CdHgTe2 [P3m1], (11-20) surface, 11.5 Å film | hybrid DFT (HSE06) | theoretical smallest direct gap 1.580 eV
epsilon-indium(II) selenide, 2D sheet, thickness 1 layer | DFT (r2SCAN) | theoretical smallest direct gap 2.110 eV [experimental value: InSe (P-6m2): optical gap = 2.84 eV (film, 1 layer, 300 K, photoluminescence)]
rhombohedral ordered Mg0.5Cd0.5S [No. 160], (11-20) face, film thickness 8.1 Å | r²SCAN+D4 | theoretical smallest direct gap 2.903 eV
trigonal SSeZr [No. 156], 2D sheet, 5-layer stack | DFT (LDA) | theoretical smallest direct gap 0.973 eV
Cs2GeCl6 [Fm-3m], (111) surface, 5.9 Å film | hybrid DFT (HSE06) | theoretical smallest direct gap 3.873 eV
skippenite (Bi2Se2Te), 2D sheet, thickness 1 layer | DFT (LDA) | theoretical smallest direct gap 1.115 eV [experimental value: bulk Bi2Se2Te (alloy, R-3m): band gap = 0.25 eV (ARPES at 10-80 K)]
β-Si3N4 [P63/m], (0001) surface, 4.4 Å film | hybrid DFT (HSE06) | theoretical smallest direct gap 2.523 eV [experimental value: bulk Si3N4 (c (cubic), Fd-3m): band gap = 4.8 eV]
rhombohedral ordered In0.5Ga0.5Se [No. 160], 2D sheet, 2-layer stack | DFT (LDA) | theoretical smallest direct gap 1.154 eV
monoclinic AlAs2Ga3P2 [No. 8] | HSE06@PBE | theoretical smallest direct gap 2.017 eV
tetragonal bismuth oxyselenide [No. 139], (101) face, film thickness 11.1 Å | PW91 | theoretical smallest direct gap 1.469 eV
rocksalt caesium iodide, (110) face, film thickness 8.3 Å | HSE06@PBE | theoretical smallest direct gap 4.102 eV [experimental value: bulk CsI (B2 (CsCl-type), Pm-3m): band gap = 6.3 eV]
alpha-elemental tin, (110) face, hydrogen-terminated film, 11.6 Å thick | DFT (PBE) | theoretical smallest direct gap 0.346 eV [experimental value: bulk Sn (α, Fd-3m): band gap = 0.0 eV (300 K)]
BaCuP [P63/mmc], (11-20) surface, 4.1 Å film | DFT (PBE) | theoretical smallest direct gap 1.121 eV
monoclinic ordered ZrSe1.5S0.5 [No. 8], 2D sheet, thickness 1 layer | PBE0@PBE | theoretical smallest direct gap 2.051 eV
monoclinic PtS2Se2Sn [No. 6], 2D sheet, thickness 1 layer | DFT (LDA) | theoretical smallest direct gap 1.283 eV
ZrO2 [P42/nmc], (100) surface, 5.4 Å film | GLLB-SC | theoretical smallest direct gap 5.333 eV [experimental value: ZrO2 (tetragonal, P42/nmc): smallest direct gap = 5.87 eV (film, nanostructure, 5 nm layers in Al2O3 nanolaminate, Al2O3 absorption subtracted, optical transmission and reflection)]
rhombohedral ordered Ge0.25Si0.75 [No. 160], (11-20) face, hydrogen-terminated film, 3.9 Å thick | DFT (PBEsol) | theoretical smallest direct gap 2.046 eV
wurtzite indium mononitride [No. 186], (10-10) face, film thickness 6.1 Å | DFT (PBE) | theoretical smallest direct gap 0.657 eV [experimental value: bulk InN (P63mc): band gap = 0.7 eV (approximate)]
A-type yttrium sesquioxide | DFT (LDA) | theoretical smallest direct gap 4.544 eV [experimental value: Y2O3 (Ia-3): band gap = 5.6 eV (approximate value)]
orthorhombic AsGa3Sb2 [No. 44], (100) face, film thickness 4.2 Å | WC | theoretical smallest direct gap 1.488 eV
beta-gallium sesquioxide [No. 12], (100) face, film thickness 6.0 Å | HSE06@PBE | theoretical smallest direct gap 3.967 eV [experimental value: bulk Ga2O3 (β, monoclinic, C2/m): smallest direct gap = 4.76 eV]
lonsdaleite elemental silicon, (10-10) face, hydrogen-terminated film, 13.3 Å thick | PBE0@PBE (remark: doubtful: differences from other cells or methods may come from unequal k-meshes, smearings or other settings) | theoretical smallest direct gap 2.031 eV [experimental value: bulk Si (Fd-3m): smallest direct gap = 3.4 eV (300 K)]
orthorhombic diantimony triselenide [No. 62], 2D sheet, 2-layer stack | rSCAN | theoretical smallest direct gap 1.105 eV [experimental value: bulk Sb2Se3 (orthorhombic, Pnma): smallest direct gap = 1.17 eV (298 K)]
tetragonal ordered Sr0.5Ca0.5F2 [No. 123] | PBE0@PBE | theoretical smallest direct gap 9.984 eV
hexagonal lanthanum trichloride, (10-10) face, film thickness 13.2 Å | hybrid DFT (HSE06) | theoretical smallest direct gap 5.739 eV [experimental value: bulk LaCl3 (P63/m): band gap = 7.0 eV]
HSi4, 2D sheet, outermost H replaced by Cl | HSE06@PBE | theoretical smallest direct gap 2.261 eV
trigonal BeSe2Zn [No. 156], (11-20) face, film thickness 5.8 Å | HSE06@PBE | theoretical smallest direct gap 3.667 eV
monoclinic ordered W0.5Mo0.5Te2 [No. 8] | AM05 | theoretical smallest direct gap 0.999 eV
RbKBrI [P4/mmm], (110) surface, 10.6 Å film | PBE+D3(BJ) | theoretical smallest direct gap 4.093 eV
wurtzite carborundum, (11-20) face, hydrogen-terminated film, 10.8 Å thick | HSEsol | theoretical smallest direct gap 3.645 eV [experimental value: bulk SiC (3C, F-43m): smallest direct gap = 6.0 eV (298 K)]
chalcopyrite beryllium silicon nitride, (110) face, film thickness 10.1 Å | hybrid DFT (HSE06) | theoretical smallest direct gap 3.946 eV
InS [P63/mmc] | PBE+D3 | theoretical smallest direct gap 0.814 eV [experimental value: InS (orthorhombic, Pnnm): smallest direct gap = 2.58 eV (single crystal, 10 K, optical absorption)]